At the DD-r2SCANH level, silica (SiO2) [#20] shows a calculated VBM–CBM gap of 10.40 eV. Experiment gives SiO2 (quartz, P3121) a band gap of 9.0 eV (approximate).
According to r2SCAN, Pb4Si3C [P3m1] (remark: without LO-TO splitting) has a highest optical phonon frequency at Γ of 470 cm^-1.
At the MS-B86bl level, intermetallic WAl2 [#63] shows a mean atomic volume of 15.1 A^3/atom.
At the HSE06 level, K2PdS2 (potassium palladium sulfide) [#71] shows a calculated VBM–CBM gap of 2.26 eV.
At the HSE06 level, CsLuSe2 (cesium lutetium selenide) [#164] shows a calculated VBM–CBM gap of 2.80 eV.
At the r2SCAN level, C2NbSi [#186] shows a 300 K lattice-scattering resistivity in the basal plane of 58.66 uOhm cm, a phonon-limited electrical resistivity ρ_c at 300 K of 38.45 uOhm cm, an electron-phonon coupling constant λ of 0.822 and an electron mean free path λ (300 K) of 2.873 nm.
According to PBEsol, Mn2InP2 (manganese indium phosphide) [#65] (with the lattice vectors of Mn2InB2) (remark: without LO-TO splitting) has a highest optical phonon frequency at Γ of 670 cm^-1.
At the LDA level, CaGeSiZn2 [#63] shows a density of states within about 0.4 eV of the Fermi energy of 0.245 states/eV per atom and an ω_max(Γ) of the simulation cell of 388.0 cm^-1.
At the PET-OMAD-S (machine-learned potential) level, Ti2S (titanium sulfide) [#194] shows an enthalpy of formation of -1.09 eV atom⁻¹.
At the PBEsol level, CrAsSiO [P4/nmm] (remark: without LO-TO splitting) shows a highest optical phonon frequency at Γ of 493 cm^-1.
At the vdW-DF-cx level, 1T-MnSe2 [P-3m1] shows a lowest zone-center optical phonon frequency (negative if imaginary) of 141.8 cm^-1.
According to AK13, ZrIrSb [F-43m] has a calculated minimum direct energy gap of 2.022 eV. Experiment gives ZrIrSb (F-43m) a smallest direct gap of 1.9 eV (powder, diffuse reflectance).